DFT results

[rVV10] alpha-lanthanum metal: elastic constant C33 = 55.9 GPa, elastic constant C44 = 14.4 GPa, elastic constant C66 = 15.2 GPa
[PBE0] strontium magnesium tetrafluoride [P2₁]: lattice constant a = 7.558 Å, lattice constant b = 16.916 Å, lattice constant c = 7.817 Å, cell angle β = 104.90 degrees
[rVV10] WCl6 [R-3]: lattice constant a = 6.058 Å, lattice constant c = 16.588 Å; vs experiment: a = 6.088, c = 16.68 Å (α)
[r²SCAN+D3] sodium chlorate [P2₁3]: elastic constant C33 = 64.4 GPa, elastic constant C44 = 13.4 GPa, elastic constant C66 = 13.4 GPa; vs experiment: C44 = 11.6 GPa (cubic, single crystal, 298 K)
[vdW-DF3-opt2] rock-salt NaCl [Fm-3m]: volume = 22 Å³ per atom; vs experiment: volume = 22.42 Å³/atom (295 K, diffraction)
[HSE06+D3] Re₄Si₇ [Cm]: calculated least direct gap = 0.59 eV; vs experiment: ReSi1.75 (alloy, triclinic, P1): smallest direct gap = 0.36 eV (298 K, optical measurements)
[BEEF-vdW] GdAg2 [I4/mmm]: formation energy = -0.3 eV per atom
[rVV10, Reuss's bound, as under hydrostatic pressure] monoclinic CuMnO₂: bulk modulus = 96 GPa; vs experiment: bulk modulus = 116 GPa (monoclinic distorted delafossite, powder, synchrotron XRD in diamond anvil cell)